crystal & space group & system & lab value & theory & remark & highest zone-center phonon frequency [cm-1] \\
\hline
LuScB2O6 & R-3 & on the lattice of LuAlB2O6 & - & DFT (PBEsol) & without LO-TO splitting & 1333 \\
Ga2MoWO8F2 & P-4m2 & - & - & DFT (PBEsol) & without LO-TO splitting & 1005 \\
CaYSn2 & P4/mmm & - & - & MACE-MPA-0 (machine-learned potential) & without LO-TO splitting & 184 \\
orthorhombic SiSn & Pnnm, #58 & - & - & PET-OMAD-S (machine-learned potential) & without LO-TO splitting & 438 \\
orthorhombic InTaO4 & Cmmm, #65 & +1.5% shear strain between [010] and [100] & unstrained InTaO4 (P2/c): highest zone-centre phonon 829 cm⁻¹ (powder, Raman scattering) & DFT (PBEsol) & without LO-TO splitting & 792 \\
B1 InP & - & -2.25% uniaxial strain along [111], other dimensions held & unstrained InP (zinc blende (B3), F-43m): highest zone-centre phonon 306.9 cm⁻¹ (confocal micro-Raman) & GFN1-xTB (tight binding) & without LO-TO splitting & 252 \\
hexagonal MoPt & P-6m2, #187 & on the lattice of MoRu & - & DFT (r2SCAN) & without LO-TO splitting & 244 \\
hexagonal MgYCu2 & P63/mmc, #194 & - & - & DFT (PBEsol) & without LO-TO splitting & 271 \\